Formula; Symmetry; System; Functional; Remark; Result; expt.
rock-salt LaAs; Fm-3m; +1.5% uniaxial strain along [110]; GGA-PBEsol; -; cell volume per atom 28.7 A^3/atom; unstrained LaAs (Fm-3m): volume 28.72 Å³/atom (diffraction)
LiHgH2; P4/mmm; at a pressure of 10 GPa; r²SCAN; -; "cell length a 3.769 angstrom; c-axis length 2.858 angstrom; D_calc 8.572 g/cm3; ⟨d_NN⟩ 2.005 angstrom; mean Hg-site bond distance (CN = 4) 1.884 angstrom"; -
Ag2PbGeTe4; Ama2; -; TPSS; doubtful; hole effective mass (harmonic mean over directions) 0.197 m_0; -
cubic Ba2BiTaO6; Fm-3m; -; HSE06@PBE; -; calculated energy band gap 3.86 eV; Ba2BiTaO6 (R-3): band gap 3.2 eV (film, 40 nm, optical absorption)
HfSSe; C2/m; at 4.5 GPa; rev-vdW-DF2; doubtful: the gap is so narrow that the bands may be crossed or inverted; calculated minimum vertical band gap 0.117 eV; -
PrCr2B2; Fddd; -; GGA-PBE; -; enthalpy of formation -0.01 eV atom⁻¹; -
Cu2GaAlO4; C2/m; -0.5% biaxial strain in the (001) plane; PET-OMat-S (machine-learned potential); -; "elastic strain energy 0.653 meV/atom; average in-plane stress (tensile positive) -1.930 GPa"; -
ordered GaP0.5As0.5; P3m1; -; r²SCAN; -; calculated minimum vertical band gap 1.359 eV; GaP0.5As0.5 (alloy, F-43m): smallest direct gap 2.04 eV (polycrystal, 1e+17 carriers per cm³, 300 K, electroreflectance)
ordered PbS0.25Se0.25Te0.5; Pmm2; biaxially strained by -0.8% in the (001) plane; r²SCAN; doubtful: the result may have an error that comes from the set-up or the analysis; CBM effective mass 0.17 m_0; -
MgAs2O6; Cmmm; -; MACE-MPA-0 (machine-learned potential); without LO-TO splitting; highest phonon wavenumber at q = 0 (without LO–TO splitting) 764 cm^-1; -
TiMoN2; P-3m1; -; GGA-PBE; doubtful; electronic density of states near the Fermi level (within about 0.2 eV) 0.283 states/eV per atom; -
chalcopyrite CdSnP2; -; lattice fixed to that of CdSnAs2; GGA-PBEsol; doubtful; "shear modulus (VRH average) 27.62 GPa; polycrystalline Young's modulus (Hill) 66.37 GPa; C11 63.47 GPa; C12 23.36 GPa; C13 24.21 GPa; C33 63.18 GPa"; -